Simulation summary

| Crystal | Symmetry | System | Theory | Volume [Å³/atom] | experimental value |
|---|---|---|---|---|---|
| monoclinic Ga₂In₂PAs₃ | Pm, monoclinic | - | PET-OMat-S (machine-learned potential) | 25.8 | - |
| orthorhombic PtCo₄Fe₃ | Cmmm, orthorhombic | -2.4% uniaxial strain along [001] | MACE-MPA-0 (machine-learned potential) | 12.2 | - |
| trigonal Cu₃S₂Se | P3m1, trigonal | at 3 GPa | PET-OMat-S (machine-learned potential) | 17.9 | - |
| tetragonal niobium tetratelluride | P4/mcc, tetragonal | - | DFT (PBE) | 30.4 | volume 27.67 Å³/atom (diffraction) |
| cadmoselite (cadmium selenide) | - | - | r2SCAN meta-GGA | 28.9 | volume 28.05 Å³/atom (diffraction) |
| tetragonal TiNbSr₂O₆ | P4/mmm, tetragonal | at 16 GPa | SevenNet-0 (machine-learned potential) | 12.0 | - |
| cubic Ga₄SbAs₃ | P-43m, cubic | +1.5% uniaxial strain along [110] | GFN1-xTB (tight binding) | 25.5 | - |
| orthorhombic Hf₂SiGe | Pmmm, orthorhombic | - | DFT-LDA | 17.2 | - |
| monoclinic CoIrGe₂ | P2₁, monoclinic | - | DFT (PBE) | 14.1 | - |
| ZrNbCl6 | Fm-3m | - | DFT (PBE) | 30.2 | - |
| spinel titanium disulfide | - | at 2 GPa | DFT (PBE) | 19.0 | TiS2 (C2/m) at ambient pressure: volume 39.12 Å³/atom (diffraction) |
| orthorhombic Si₄CGe₃ | Amm2, orthorhombic | - | GFN1-xTB (tight binding) | 19.7 | - |
| monoclinic Ta₂Cl | C2/m, monoclinic | - | SevenNet-l3i5 (machine-learned potential) | 18.5 | - |
| orthorhombic GaB₅N₃P₃ | Amm2, orthorhombic | - | PET-OMat-S+D3(BJ) (machine-learned potential) | 12.7 | - |
| BiSb3Se2Te4 | Cm | +0.8% biaxial strain in the (001) plane | DFT (PBEsol) | 30.8 | - |
| tetragonal In₂Sc₂YN₅ | I4mm, tetragonal | - | r2SCAN meta-GGA | 12.7 | - |